Simulation summary

compound	space group	case	theory	result	experiment
Cs$_{2}$RbTaO$_{8}$	I$\bar{4}$2m	-	LDA	lattice constant a 7.205 Å; lattice constant c 7.696 Å	-
ordered Hf$_{0.75}$Zr$_{0.25}$O$_{2}$	P$\bar{4}$2m	-	r²SCAN	lattice constant a 5.051 Å; lattice constant c 5.187 Å; density 9.470 g/cm³; mean distance to the nearest neighbour 2.051 Å; mean distance from Hf to its 4 nearest neighbours 2.050 Å	-
LiInSe2	Pna21	-	PBE	lattice constant a 7.326 Å; lattice constant b 8.556 Å; lattice constant c 6.924 Å; density 4.281 g/cm³; mean distance to the nearest neighbour 2.585 Å; shortest distance between two atoms 2.569 Å	a = 7.204, b = 8.428, c = 6.805 Å (powder XRD, on the paper's own axes), density 4.47 g/cm³ (orthorhombic)
Ru2Cl3Br3	Amm2	-	rVV10	lattice constant a 5.813 Å; lattice constant b 10.81 Å; lattice constant c 6.257 Å	-
NaSbO$_{2}$	C2/c	-	r²SCAN	lattice constant a 7.512 Å; lattice constant b 7.527 Å; lattice constant c 5.543 Å	-
ordered ZnS$_{0.5}$Se$_{0.5}$	Pmn2$_{1}$	As replacing S (As$_{S}$), dopant: As, 25%	PBE	lattice constant a 3.980 Å; lattice constant b 7.800 Å; lattice constant c 5.704 Å; mean distance from the doped site to its 4 nearest neighbours 2.430 Å; change in volume per atom 1.774 %	-
Si	C2/m	-	r²SCAN	lattice constant a 13.83 Å; lattice constant b 3.846 Å; lattice constant c 6.333 Å; β of the conventional cell 96.79 °	-
Mg$_{2}$Cd$_{3}$ZnTe$_{6}$	P2	Ga replacing Cd (Ga$_{Cd}$) (site 1 of 2), 1 of 6 replaced	PBE	lattice constant a 6.541 Å; lattice constant b 6.528 Å; lattice constant c 10.23 Å; mean distance from the doped site to its 4 nearest neighbours 2.827 Å; change in volume per atom 0.010 %	-
ordered PtGe$_{0.25}$Si$_{0.75}$	Pm	-	PBEsol	lattice constant a 5.622 Å; lattice constant b 3.619 Å; lattice constant c 5.966 Å; density 12.82 g/cm³; mean distance to the nearest neighbour 2.428 Å; β of the conventional cell 90.18 °	-
Cd2AsCl	P3m1	-	PBE	lattice constant a 4.494 Å; lattice constant c 7.053 Å; density 4.512 g/cm³; mean distance to the nearest neighbour 2.642 Å; shortest distance between two atoms 2.565 Å	-
InGa$_{2}$BP$_{4}$	P3m1	Pb replacing In (Pb$_{In}$), 1 of 4 replaced	PBE	lattice constant a 3.799 Å; lattice constant c 12.79 Å; mean distance from the doped site to its 4 nearest neighbours 2.597 Å; change in volume per atom 0.933 %	-
HfZrAl	Ima2	W replacing Zr (W$_{Zr}$), dopant: W, 25%	LDA	lattice constant a 5.208 Å; lattice constant b 6.553 Å; lattice constant c 6.546 Å; mean distance from the doped site to its 15 nearest neighbours 3.137 Å; change in volume per atom -3.996 %	-